Simulation summary

SevenNet-0 (machine-learned potential) run on magnetite (ferroferric oxide) (Fd-3m, no. 227), -1.2% biaxial strain in the (001) plane (remark: not the ground state) finished: V/N = 11.1 Å³/atom [experimental value: unstrained Fe3O4 (Fd-3m): volume = 10.56 Å³/atom (diffraction)]
PBE run on Hf2SiN4 (I-42d, no. 122) finished: mass per unit volume = 8.336 g/cm³, average nearest-neighbor distance ⟨d_NN⟩ = 1.849 angstrom, lattice parameter along the a axis = 7.281 angstrom, c-axis lattice parameter = 6.630 angstrom, mean bond length between the Hf site and its 4 nearest neighbours = 2.129 angstrom